Simulation summary

cubic perovskite ZrBaO$_{3}$, yttrium-for-barium substitution, substitution level 1/8; BEEF-vdW; calculated maximum gap around the Fermi energy: 3.558 eV; calculated HOMO-LUMO energy gap ΔE$_{HL}$: 0.000 eV; vs observed: undoped ZrBaO3 (Pm-3m): band gap 4.97 eV (powder, 295 K, diffuse reflectance)
CuPdHfSi$_{2}$(100) (space group I$\bar{4}$m2, no. 119), 3.8 Å thick layer; HSE12s (remark: doubtful); E$_{vac}$ − E$_{F}$: 4.21 eV
ordered Cd$_{0.4}$Hg$_{0.2}$Zn$_{0.4}$S(010) (space group Cm, no. 8), 7.9 Å thick layer; DFT (PBEsol); CBM depth below vacuum: 4.30 eV
In2GaAl2N5 (space group I-4m2), neutral Al-on-Ga antisite, 50-atom cell; r2SCAN meta-GGA; average displacement of first-nearest-neighbor atoms away from the defect site: -0.052 Å; maximum atomic displacement in the host lattice: 0.052 Å
Y$_{4}$MgTe$_{5}$ (space group I4/m, no. 87); HSE06 hybrid DFT (remark: doubtful: it includes the strain energy of another functional's geometry); formation enthalpy: -1.40 eV/atom
Pt$_{2}$Ru$_{3}$La$_{8}$ (space group P$\bar{1}$, no. 2), neutral platinum antisite on the lanthanum site (next to 2 Pt and 2 Ru), 26-atom supercell; r2SCAN meta-GGA; DOS near E$_{F}$ (about ±0.4 eV): 0.698 states/eV per atom
Sn$_{4}$Au$_{3}$Sr$_{2}$Ge (space group C222, no. 21); OFR2; DOS near E$_{F}$ (about ±0.4 eV): 0.347 states/eV per atom
ZnAgYLa(110) (space group P4mm, no. 99), 10.2 Å thick layer; r2SCAN+SOC (remark: doubtful: it includes the strain energy of another functional's geometry); γ$_{surf}$: 0.97 J/m^2
In3Se4 (space group R-3m); HSE06+D3(BJ); calculated band gap: 0.00 eV; vs observed: In3Se4 (phase not stated): optical gap 0.55 eV (approximate, self-doped n-type)
ordered Ga$_{0.75}$Al$_{0.25}$P (space group P3m1, no. 156), lead-for-aluminum substitution (site 1 of 2), substitution level 1/6; DFT (PBEsol) (remark: doubtful); total spin moment m$_{s}$ of the cell: 0.114 μ_B; largest local spin magnetic moment μ$_{spin}$: 0.014 μ_B
RbCuZnS2 (space group Cmme); r2SCAN meta-GGA; mean atomic volume: 23.2 A^3/atom
MoMnF5 (space group C2/c), neutral F vacancy (site 2 of 3), 28-atom cell; PBE0; calculated maximum gap around the Fermi energy: 2.927 eV; calculated HOMO-LUMO energy gap ΔE$_{HL}$: 2.927 eV; total spin moment m$_{s}$ of the cell: 7 μ_B; largest local spin magnetic moment μ$_{spin}$: 4.642 μ_B
TaMoReS6, sheet; r2SCAN+rVV10; ionisation energy: 5.75 eV
Co9NbTiW (space group Amm2), substitutional Ir impurity at the Co site (next to 8 Co, 2 Nb and 2 W), site fraction 1/18; DFT (PBEsol) (remark: doubtful: it relaxed to a cell whose proportions differ from the given one's by over 8%); DOS near E$_{F}$ (about ±0.4 eV): 1.030 states/eV per atom
CuY$_{3}$O(100) (space group Cmcm, no. 63), 3.6 Å thick layer; BEEF-vdW (remark: doubtful: it includes the strain energy of another functional's geometry); γ$_{surf}$: 1.01 J/m^2
GdNaSe$_{2}$(11$\bar{2}$0) (space group R$\bar{3}$m, no. 166), 4.1 Å thick layer; DFT (PBEsol); largest local spin magnetic moment μ$_{spin}$: 6.945 μ_B